Calculated properties

## IrPd2Te6 (space group P-31m), (10-10) surface, 6.2 Å film
HSE06 results
theoretical bandgap: 0.00 eV

## delafossite ScCuO2 (space group R-3m), Al at the Sc position, sublattice concentration 1/7
GW (G0W0@r²SCAN) results
theoretical largest energy gap near the Fermi level: 3.381 eV
theoretical occupied-unoccupied gap: 3.381 eV
experimental value: undoped ScCuO2 (3-layer polytype, R-3m): optical gap = 3.88 eV (powder, UV-vis absorption spectra)

## SrZn2Ge2 (space group P4/nmm), (100)-oriented surface, d_slab = 8.7 Å
PET-OMat-S (machine-learned potential) results
surface energy σ: 0.61 J m⁻²

## MgHgZnS3 (space group Imm2), (010)-oriented surface, d_slab = 4.0 Å
PBEsol results
electron affinity (EA): 3.92 eV